Simulation summary

BaAg (Pnma) by SOGGA (remark: doubtful: it includes the strain energy of another functional's geometry) -> formation energy -0.18 eV per atom
cubic K₂GeF₆, (1 1 0) surface plane, thickness t = 11.6 Å by HSE06 -> ionization potential (IP) 10.19 eV
kotulskite (PdTe), point defect Br_Te, sublattice concentration 1/16 by r2SCAN -> lattice parameter a 4.173 Å, c-axis length 5.760 Å, ⟨dNN⟩ (dopant site, 6-fold coordination) 2.920 Å, relative change in volume per atom -0.041 %
triclinic Pt₂Te₂Se₅S₃ (P1) by rVV10 -> aggregate compressional wave velocity VP 2.909 km s⁻¹, polycrystalline shear wave velocity 1.558 km s⁻¹, ΘD (elastic) 179.4 K
tetragonal Al₄Sc₅La (P4/mmm) by HISS -> mean density of states in a window of roughly ±0.4 eV centred on EF 0.453 states/eV per atom
CoAuIn (P3m1), (11-20) surface, 6.7 Å film by HSE06 (remark: doubtful: it includes the strain energy of another functional's geometry) -> γ_surf 0.62 J/m²
rhombohedral Pb₂AlLiO₆ (R3), point defect Hg_Li, sublattice concentration 1/4 by HSE06 (remark: doubtful: it includes the strain energy of another functional's geometry) -> substitution energy E_sub 4.24 eV
monoclinic GaZnFe₄ (C2/m), (0 1 0) surface plane, thickness t = 4.0 Å by r2SCAN -> workfunction 4.62 eV
Co2NiCuAl4 (Amm2), In substituting for Al (site 1 of 2), 1 in 16 by r2SCAN -> lattice parameter a 4.106 Å, unit-cell edge length b 5.665 Å, c-axis length 8.260 Å, ⟨dNN⟩ (dopant site, 14-fold coordination) 2.720 Å, relative change in volume per atom 1.979 %
tetragonal ZnMgO₂ (P4̄m2), (1 0 0) surface plane, thickness t = 8.1 Å by LDA -> conduction band minimum below the vacuum level 4.00 eV
B2 AlRu, point defect As_Ru, with 3.7% arsenic by HSE06 -> mean density of states in a window of roughly ±0.4 eV centred on EF 0.547 states/eV per atom
monoclinic MnLi₂F₅ (C2/c) by BLYP -> highest spin moment of any atom 3.543 Bohr magnetons
cubic Bi₂SnHg (Fm3̄m), point defect Ga_Sn, sublattice concentration 1/8 by PET-OMat-S (machine-learned potential) -> substitution energy E_sub 0.14 eV
UAs2 (P4/nmm), (100) surface, 3.9 Å film by LDA -> ionization potential (IP) 5.52 eV
orthorhombic SnZr₂ (Pnma) by r2SCAN -> lattice parameter a 6.001 Å, unit-cell edge length b 4.842 Å, c-axis length 9.224 Å
tetragonal Ga₅HfMg₂ (I4/mmm), (1 0 0) surface plane, thickness t = 6.0 Å by r2SCAN -> calculated energy band gap 0.00 eV
monoclinic CuHf₂Ge (P2₁/m), (1 0 0) surface plane, thickness t = 9.9 Å by r2SCAN -> mean density of states in a window of roughly ±0.2 eV centred on EF 0.488 states/eV per atom
inverse spinel Mn₂NiO₄ (Imma), neutral point defect V_O (next to 3 Mn and 1 Ni), 28-atom simulation cell by HSE06 -> calculated largest eigenvalue gap in the neighborhood of the Fermi level 1.344 eV, calculated highest occupied to lowest unoccupied eigenvalue gap 1.344 eV, net spin magnetisation per cell 2 Bohr magnetons, highest spin moment of any atom 4.446 Bohr magnetons
rhombohedral MnB₂GeO₆ (R3̄), neutral point defect V_Mn, 40-atom simulation cell by PBEsol+U -> net spin magnetisation per cell 13 Bohr magnetons, highest spin moment of any atom 4.298 Bohr magnetons
Ru₂MoHf₃, (110) slab, approximately 11 Å thick, with Co on the outermost Ru sites by PBEsol -> mean density of states in a window of roughly ±0.2 eV centred on EF 0.964 states/eV per atom
orthorhombic PtCuSb (Cmce) by PBEsol -> formation energy -0.23 eV per atom
thortveitite-type Sc₂Ge₂O₇, point defect Ni_Ge, sublattice concentration 1/8 by r2SCAN+rVV10 -> substitution energy E_sub 5.04 eV
monoclinic Zr₅ScN₆ (C2/m), (0 1 0) surface plane, thickness t = 14.5 Å by LDA (remark: doubtful) -> mean density of states in a window of roughly ±0.2 eV centred on EF 0.344 states/eV per atom
Cu2SnS3 (Cmc21), (100) surface, 17.0 Å film by MS1 -> ionization potential (IP) 4.84 eV; vs experiment: Cu2SnS3 (Cc): ionisation energy 5.18 eV (powder, photoemission yield spectroscopy)
trigonal Nb₆CN₂ (P312), point defect As_N (site 2 of 2), sublattice concentration 1/6 by r2SCAN -> mean density of states in a window of roughly ±0.4 eV centred on EF 0.390 states/eV per atom
orthorhombic BiCa₂KO₅ (Immm) by HSE06 -> density ρ 4.895 g cm⁻³, nearest-neighbor distance averaged over all atoms 2.212 Å, lattice parameter a 4.152 Å, unit-cell edge length b 6.021 Å, c-axis length 11.08 Å, average distance from Ca to its 7 nearest neighbors 2.504 Å
LaPtAuAl2 (P4/nmm) by r2SCAN -> mean density of states in a window of roughly ±0.2 eV centred on EF 0.587 states/eV per atom
1T-TiS₂, substitutional vanadium impurity at the titanium site, sublattice concentration 1/9 by r2SCAN+D3(BJ) -> calculated highest occupied to lowest unoccupied eigenvalue gap 0.000 eV
tetragonal RhCaSi (P4/nmm), (1 0 0) surface plane, thickness t = 8.2 Å by mBEEF -> mean density of states in a window of roughly ±0.2 eV centred on EF 0.461 states/eV per atom
Al5N4As (Cm), In substituting for Al (next to 4 N), 1 in 15 by SOGGA -> substitution energy E_sub 2.79 eV
Fe4Pt (I4/m), (110) surface, 13.8 Å film by r2SCAN+rVV10 -> workfunction 3.82 eV
orthorhombic PdRu₆Nb₅ (Immm), (0 0 1) surface plane, thickness t = 19.1 Å by LDA (remark: doubtful: it includes the strain energy of another functional's geometry) -> γ_surf 2.97 J/m²